Simulation summary

zinc-blende CdTe (F-43m), +2% biaxial strain in the (001) plane, other dimensions held by DFT (LDA) (remark: without LO-TO splitting) => highest-frequency Γ mode without LO–TO splitting 139 cm^-1 [lab value: unstrained CdTe (F-43m): highest zone-centre phonon = 141 cm⁻¹ (Raman scattering)]
α-titanium (#194) by DFT (PBE) (remark: without LO-TO splitting) => highest-frequency Γ mode without LO–TO splitting 184 cm^-1
antifluorite lithium sulfide, under 20 GPa by PET-OMAD-S (machine-learned potential) (remark: without LO-TO splitting) => highest-frequency Γ mode without LO–TO splitting 546 cm^-1 [lab value: Li2S (Fm-3m) at ambient pressure: highest zone-centre phonon = 373 cm⁻¹ (powder, Raman spectroscopy)]
MgZnSe2 (#115) by DFT (PBEsol) (remark: without LO-TO splitting) => highest-frequency Γ mode without LO–TO splitting 303 cm^-1